Simulation summary

formula, symmetry, case, theory, remark, result, experimental value
molybdenum(IV) bromide, "C2/m, monoclinic", "+1.6% [001] uniaxial strain, lateral dimensions fixed", rVV10, -, net moment 0.2 μB/atom, -
LiAlSe2, I-42d, -1.6% uniaxial strain along [100], DD-RSH-CAM, -, calculated smallest direct gap 4.593 eV, "unstrained LiAlSe2 (Pna21): band gap 3.6 eV (powder, optical band gap)"
YSc4InN6, P2/m, on the lattice of YSc4GaN6, DFT (r2SCAN), -, mean distance to the nearest neighbour 2.249 Å; mean distance from the In site to its 6 nearest neighbours 2.331 Å, -
Al3LaMg4, "P4/mmm, tetragonal", -, hybrid DFT (HSE06), -, bulk modulus 49 GPa, -
WVNbTaTe8, "Cm, monoclinic", +4.5% biaxial strain parallel to (100), DFT (r2SCAN), -, calculated band gap 0.0 eV, -
Ca2OF2, "P-3m1, trigonal", -, DFT-PBEsol, doubtful, hole mass (harmonic mean over directions) 2.242 m_e, -
C10H8N2Se2, "P21/c, monoclinic", -, MS0, doubtful: it includes the strain energy of another functional's geometry, energy of formation 0.0 eV/atom, -
Ba2SrI6, P-62m, -, DFT-PBEsol, -, energy of formation -2.0 eV/atom, -
FeMn, "P-6m2, hexagonal", "P-6m2-ordered, unlike-pair fraction 64%", rev-vdW-DF2, doubtful: it includes the strain energy of another functional's geometry, energy of formation 0.5 eV/atom, -
MgIn2HfN4, P2/m, -, DFT-PBEsol, doubtful: two programs disagree under PBEsol, refractive index at 589 nm 3.371; extinction coefficient at 193 nm 1.808, -
Y6AsP4Bi, "C2/m, monoclinic", -, MACE-MPA-0 (machine-learned potential), -, volume 25 Å³/atom, -
Co3FeB2, "Fmm2, orthorhombic", -, DFT-PBEsol, -, density of states within about 0.2 eV of the Fermi level 1.060 states/eV per atom; spin polarisation near the Fermi level -50.08 %; largest spin moment on one atom 1.934 μB, -